Computed values

r2SCAN+rVV10 run on SbTeSe [C2/m] finished: formation energy per atom = -0.15 eV/atom
HSE06+D3 run on Mg2GeS3 [P21/c] finished: formation energy per atom = -1.18 eV/atom
r²SCAN run on LaC2 (lanthanum dicarbide) [Immm] finished: formation energy per atom = -0.35 eV/atom [experiment: LaC2 (I4/mmm): formation enthalpy = -17 kcal/mol (298 K)]
r²SCAN run on FeBe3B2 (iron beryllium boride) [Imm2] finished: formation energy per atom = -0.13 eV/atom
r²SCAN run on Zn4B6O13 [I-43m] finished: formation energy per atom = -2.29 eV/atom
r²SCAN run on NaVWO6 (sodium vanadium tungsten oxide) [Cc] finished: formation energy per atom = -2.37 eV/atom
r2SCAN+rVV10 run on NaBi3Se4 (sodium bismuth selenide) [Pm-3m] finished: formation energy per atom = -0.49 eV/atom
r2SCAN+rVV10 run on SnIn10Tl2Ge2Te19 [C2] finished: formation energy per atom = -0.35 eV/atom
r²SCAN run on TiTaWSb [Pmmm] finished: formation energy per atom = -0.13 eV/atom
r²SCAN run on Fe-Co-Ni compound Fe5CoNi4 [P4/m] finished: formation energy per atom = -0.08 eV/atom
PBEsol run on Ta2VW2C2 (tantalum vanadium tungsten carbide) [I4/mmm] finished: formation energy per atom = -0.35 eV/atom
r2SCAN+U run on alpha-cobalt(II) sulfate finished: formation energy per atom = -1.55 eV/atom [experiment: formation enthalpy = -888 kJ/mol, or -1.534 eV/atom (powder, 298.15 K, calorimetry)]
r²SCAN run on Lu2LaSi6N11 [P4bm] finished: formation energy per atom = -1.48 eV/atom
r²SCAN run on InSb2Se4I [C2/m] finished: formation energy per atom = -0.42 eV/atom
r2SCAN+U run on YCuPt2O6 (yttrium copper platinum oxide) [Cmmm] finished: formation energy per atom = -1.49 eV/atom
r2SCANh run on KHI2 [P21/c] finished: formation energy per atom = -0.85 eV/atom
r²SCAN run on Mg6Si4C4O7 [P-3m1] finished: formation energy per atom = -1.99 eV/atom
r²SCAN run on Sc2Cu3Sb3 [Imm2] finished: formation energy per atom = -0.57 eV/atom
r2SCAN+rVV10 run on Li3MgBiSe (lithium magnesium bismuth selenide) [R3m] finished: formation energy per atom = -0.92 eV/atom
HSEsol run on GaHg2AgSCl3 [P-1] finished: formation energy per atom = -0.70 eV/atom
r2SCAN+rVV10 run on AlInTe2IBr [P3m1] finished: formation energy per atom = -0.67 eV/atom
HSE06 run on Ge2ON2 [Cmc21] finished: formation energy per atom = -0.59 eV/atom
r²SCAN run on zinc-blende gallium arsenide [F-43m] finished: formation energy per atom = -0.45 eV/atom [experiment: formation enthalpy = -17 kcal/mol (298 K)]
r²SCAN run on Ta-Os compound Ta3Os [P4/mmm] finished: formation energy per atom = -0.32 eV/atom
r²SCAN run on GeSiSe3 [Imma] finished: formation energy per atom = -0.04 eV/atom
r2SCAN+U run on Cu2Pt3O8 [C2/m] finished: formation energy per atom = -0.67 eV/atom
r2SCAN+rVV10 run on NF3 (nitrogen trifluoride) [I-43m] finished: formation energy per atom = -0.56 eV/atom
r²SCAN run on HfH3 [Pm-3n] finished: formation energy per atom = -0.32 eV/atom
r²SCAN run on LiTl2CrF6 (lithium thallium chromium fluoride) [Fm-3m] finished: formation energy per atom = -2.71 eV/atom
r²SCAN run on Hf4CN2 [C2/m] finished: formation energy per atom = -1.38 eV/atom
r²SCAN run on Mg20Ag3Lu6Li3S32 [R32] finished: formation energy per atom = -1.71 eV/atom
r²SCAN run on Nb3ON3 [I-43m] finished: formation energy per atom = -1.48 eV/atom